Computed values

At the HSE06 hybrid DFT level, tetragonal As1 Ti2 [No. 139] shows a lowest Γ-point phonon frequency excluding acoustic modes (imaginary reported as negative) of 111.9 cm⁻¹.
At the DFT (PBEsol) level, tetragonal Hf2 Zn1 Zr3 [No. 123] shows a lowest Γ-point phonon frequency excluding acoustic modes (imaginary reported as negative) of 57.41 cm⁻¹, a phonon-limited basal-plane resistivity at 300 K of 57.24 μΩ·cm, a c-axis ρe-ph at 300 K of 113.9 μΩ·cm, a dimensionless electron–phonon coupling λel-ph of 1.230 and an average distance an electron travels between collisions at 300 K of 1.776 nm.
According to DFT (PBEsol), tetragonal Ca1 Rh2 Si1 Tl1 [No. 107] (at 5 gigapascals) (remark: without LO-TO splitting) has a highest phonon wavenumber at q = 0 (without LO–TO splitting) of 403 cm⁻¹.
According to PBEsol+D3(BJ), hexagonal boron trichloride [No. 176] (at 4 gigapascals) has a lowest Γ-point phonon frequency excluding acoustic modes (imaginary reported as negative) of 76.54 cm⁻¹.
According to r2SCAN meta-GGA, beta-strontium cyanamide has an atomic volume of 17.2 A^3/atom. As measured, SrCN2 (R-3m) has a volume of 17.12 Å³/atom (293 K, diffraction).
At the MS0 level, RhPtZnCd [Pmmm] shows an E_f of -0.23 eV/atom.
According to r2SCAN meta-GGA, NbCo2Cu [Fm-3m] (+0.75% biaxial strain in the (001) plane) has a crystallographic density Dx of 9.318 g/cm^3, a mean nearest-neighbour (NN) spacing of 2.514 angstrom, a d_min(Nb–first shell) of 2.514 angstrom, a longest Nb bond length in the first coordination shell of 2.514 angstrom and a strain along the (001) plane normal of -1.140 %.
At the HSE06 hybrid DFT level, tetragonal Ag1 Cs1 Mg1 Te2 [No. 119] shows a calculated Eg (direct) of 2.462 eV and a mh* (harmonic average over directions) of 0.517 m₀.
At the r2SCAN+D3(BJ) level, monoclinic As3 Cd3 S2 Sc3 Se1 [No. 8] (remark: doubtful: it includes the strain energy of another functional's geometry) shows an E_f of -0.99 eV/atom.
According to DFT (PBEsol), MgCd2Zn5Se8 [P3m1] has a C33 of 108.7 GPa, a C44 of 17.05 GPa, a Poisson's ratio (Hill) of 0.337, an isotropic aggregate VP of 4.072 km s⁻¹, an aggregate shear-wave velocity VS of 2.018 km s⁻¹ and a Debye temperature from elastic constants of 233.1 K.
At the vdW-DF-cx level, tetragonal ordered In0.5Al0.5N [No. 122] shows a calculated Eg (direct) of 1.457 eV. When In0.5Al0.5N (alloy, wurtzite, P63mc) is measured, the optical gap is 2.56 eV (film, sputtered on sapphire, degenerate n-type 10^20-10^21 cm-3, Burstein-Moss shifted).
At the HSE06 hybrid DFT level, cubic Ir1 P1 Se1 [No. 198] shows a crystallographic density Dx of 10.30 g/cm^3, a mean nearest-neighbour (NN) spacing of 2.323 angstrom, an a of 5.798 angstrom and an average distance from the Ir site to its 6 nearest neighbors of 2.426 angstrom. Measurements on Ir1 P1 Se1 (P213) find a density of 10.3 g/cm³ (pyrite type, 298 K, ordered, X-ray density) and a = 5.798 Å (pyrite type, 298 K, ordered).